When Ti2TaVSi4 in Pmmm, #47 (+0.75% uniaxial deformation along [010]) is calculated with LDA+SOC, the calculated band gap is 0.00 eV.

We ran PBEsol on Sr2CuTl2O6 in Cmce, #64 (-2.4% uniaxial deformation along [010]) and found that its calculated band gap is 0.00 eV.

When Pb2SbNbO6 in Amm2, #38 is calculated with PBE, the calculated band gap is 1.56 eV.

We ran HSE06@PBE on CdZnF4 in Cmmm, #65 (-3% uniaxial deformation along [100]) and found that its calculated band gap is 5.28 eV.

When SnSi2Ge3 in Imm2, #44 (-3% axial strain along [010] at fixed cross-section) is calculated with HSE06, the calculated band gap is 0.69 eV.

We ran HSE06 on SnSSe in P63mc, #186 (lattice parameters set to ReSSe values) and found that its calculated band gap is 0.00 eV. As measured, SnSSe (alloy, P-3m1) has a band gap of 1.59 eV (nanostructure, diffuse reflectance).

When Mg2Zn2Se3Te in Pm, #6 is calculated with HSE06, the calculated band gap is 2.44 eV.

We ran r2SCAN on NaBiO3 in R3c, #161 and found that its calculated band gap is 0.79 eV. Measurements on NaBiO3 (R-3) find a band gap of 2.62 eV.